Computed values

Task: estimate the SevenNet-l3i5 (machine-learned potential) result for Ge3Sb4 (I-43d).
Answer: VRH shear modulus G 4.78 GPa, E_Hill 12.16 GPa, C11 12.78 GPa, C12 7.04 GPa, C44 6.71 GPa and polycrystalline Poisson's ratio ν (Hill average) 0.274

Measurements on Ti (hcp, P63/mmc) find a Young's modulus of 116 GPa. Measurements on Ti (α, P63/mmc) find a shear modulus of 45.6 GPa.
Task: estimate the RPBE result for Ti (Fm-3m).
Answer: electronic DOS in a window of about ±0.2 eV centered on the Fermi energy 1.761 states/eV per atom, mean Fermi speed 3.256 10⁵ m/s, VRH shear modulus G 37.18 GPa, E_Hill 99.63 GPa, C11 128.5 GPa and C12 91.16 GPa

Task: estimate the PBEsol result for K3TaNb2O9 (Cmmm) (+1% [010] uniaxial strain).
Answer: unit cell dimension a 5.615 Å, b 17.09 Å, lattice parameter c 3.984 Å, volumetric mass density 5.457 g/cm^3, average nearest-neighbour interatomic distance 2.158 Å and minimum first-shell coordination distance d_min of Nb 1.992 Å

Task: estimate the r2SCAN result for Sr2HfTiO6 (C2/m) (remark: doubtful).
Answer: hole effective mass (harmonic mean over directions) 1.646 m0

Q: What does PBE0 give for In5GaN6 (P-4m2)?
A: The calculated minimum vertical band gap is 1.438 eV.

When KBr (Fm-3m) is measured, the highest zone-centre phonon is 115 cm⁻¹ (film, far-infrared transmission).
Task: estimate the PBE+D3(BJ) result for CsCl-type KBr (remark: without LO-TO splitting).
Answer: highest-frequency Γ mode without LO–TO splitting 95 cm⁻¹

Task: estimate the LDA result for ScInN2 (P4/mmm).
Answer: C13 136.3 GPa, C33 339.3 GPa and C44 134.6 GPa

Q: What does PBEsol give for alpha-LiBi (+2.4% [100] uniaxial strain)?
A: The distance from Li to its farthest first-shell neighbor is 3.410 Å.

Q: What does PBEsol give for ordered Cs0.5Rb0.5I (P-3m1)?
A: The E_form is -1.65 eV atom⁻¹.

Task: estimate the PBEsol result for Sc2InGaO6 (P-6m2).
Answer: calculated minimum vertical band gap 2.354 eV

Task: estimate the PBEsol result for Ga2AlP3 (P3m1) (-2.4% [1-100] uniaxial strain).
Answer: mean strain normal to the load axis 0.600 %

Task: estimate the PBEsol result for GeTiO4 (P-4m2).
Answer: atomic volume 9.7 Å³ per atom

Task: estimate the PBEsol result for CaAg5 (P6/mmm).
Answer: volumetric mass density 7.981 g/cm^3, average nearest-neighbour interatomic distance 2.837 Å, unit cell dimension a 5.507 Å, lattice parameter c 4.589 Å and average distance from the Ca site to its 18 nearest neighbors 3.450 Å

Task: estimate the PBE result for HfMoCN (P3m1) ([11-20]–[0001] shear strain: +2.25%).
Answer: average nearest-neighbour interatomic distance 2.186 Å, minimum first-shell coordination distance d_min of N 2.189 Å and distance from N to its farthest first-shell neighbor 2.328 Å

When FePd (P4/mmm) is measured, the ordered moment is 3.01 μB (for Fe, extrapolated from room temperature to 0 K, by neutron diffraction).
Task: estimate the PBE result for L10 FePd.
Answer: electronic DOS in a window of about ±0.2 eV centered on the Fermi energy 0.693 states/eV per atom, mean Fermi speed 4.563 10⁵ m/s, electron spin polarization in an energy window around E_F -59.19 %, maximum site-projected spin moment 2.962 μB, unscreened plasma energy averaged over polarisation directions 6.413 eV and ħω_p,ab 6.473 eV

Q: What does PBE give for ordered Zr0.25Hf0.75Si (Pmm2) (constrained to the ZrTi3Si4 lattice)?
A: The average nearest-neighbour interatomic distance is 2.626 Å and the average Hf-site bond length (first coordination sphere) is 2.832 Å.